DFT results

Cu₂ZnSnS₄ (copper zinc tin sulphide) (space group I4̄) by HSE06+D3 => volume 19.4 Å³ per atom [measured: volume = 20.02 Å³/atom (293 K, diffraction)]
xenotime-type scandium orthoarsenate by diffusion Monte Carlo on cohesion (with LDA's fixed nodes) => cohesive energy by diffusion Monte Carlo 5.59 eV per atom
Bi₂YLi₃ (011̄1) (space group P3̄m1) by r²SCAN+rVV10 => surface energy 0.62 J/m²
Sn₂ZrO₆ (space group P3̄1m) by HSE06 => calculated band gap 5.02 eV